- SnPb (space group I-4m2): PET-MAD-S 1.6 (machine-learned potential) volume 30 Å³/atom
- NdCuGa₃ (space group I4mm): GGA-PBEsol volume 18 Å³/atom [experimental value: volume 18.29 Å³/atom (200 K, diffraction)]
- MgHgZnTe₃ (space group Cm): GGA-PBEsol volume 32 Å³/atom
- AlBiSe (space group P2₁/m): rVV10 volume 31 Å³/atom
- AuAg₅Zn₆ (space group C2/m): PET-MAD-S 1.6 (machine-learned potential) (remark: doubtful) volume 16 Å³/atom
- 1T-NbS2 (space group P-3m1): rev-vdW-DF2 volume 19 Å³/atom
- InGa₂Te₄ (space group I4̄2m): r²SCAN volume 34 Å³/atom
- rock-salt NpN: GGA-PBEsol volume 14 Å³/atom
- Zr4CoNi (space group I422): SevenNet-0 (machine-learned potential) volume 19 Å³/atom
- Ag₄AlGa₃Te₈ (space group P1): HSE volume 30 Å³/atom
- Zr₆FeNi (space group Fmmm): GGA-PBEsol volume 19 Å³/atom
- Pt₅Cu (space group Cmmm): PET-OMat-S (machine-learned potential) volume 15 Å³/atom
- TiVGe (space group Pnma): r²SCAN volume 15 Å³/atom
- RuRh₂Ga₃ (space group P4/mmm): r²SCAN volume 13 Å³/atom
- HfNiSiGe (space group Pm): r²SCAN volume 15 Å³/atom
- Ba2Mn2CoNiP4 (space group C222): r²SCAN volume 18 Å³/atom
- In₂Sb₂SeS (space group Pm): rev-vdW-DF2 volume 32 Å³/atom
- KInTe₂ (space group I4/mcm): HSE volume 35 Å³/atom [experimental value: volume 33.53 Å³/atom (diffraction)]
- Ti₂Te (space group I4/mmm): PET-MAD-S 1.6 (machine-learned potential) volume 18 Å³/atom
- SrMg₂SnSi (space group I4mm): DFT-LDA volume 24 Å³/atom
- YbHg₂ (space group P6/mmm): r²SCAN volume 24 Å³/atom [experimental value: YbHg2 (P-3m1): volume 24.45 Å³/atom (diffraction)]
- CdZn2SeTe2 (space group I-4m2): PET-OMat-S (machine-learned potential) volume 30 Å³/atom
- KNa₂Au₃P₂ (space group R3̄m): HSE volume 24 Å³/atom
- CaNiPd3Ga6 (space group P-6m2): GGA-PBEsol volume 16 Å³/atom
- Rh₄Pt₅ (space group I4/mmm): DFT-LDA volume 14 Å³/atom
- KLiAg₂I₄ (space group I222): r²SCAN+rVV10 volume 34 Å³/atom
- ordered Sc₄Se₁.₅S₁.₅ (space group C2/m): r²SCAN volume 21 Å³/atom
- Li₁₂Ta₃BiO₁₆ (space group R3m): MACE-MPA-0 (machine-learned potential) volume 10 Å³/atom
- Zn₃TaNb₂F₁₈ (space group Immm): GGA-PBEsol volume 16 Å³/atom
- thortveitite-type Ca₂As₂O₇: r²SCAN volume 14 Å³/atom
- Cu₄ZrSnS₆ (space group Cm): PET-MAD-S 1.6 (machine-learned potential) volume 20 Å³/atom
- YNi2In (space group P63/mmc): r²SCAN+rVV10 volume 17 Å³/atom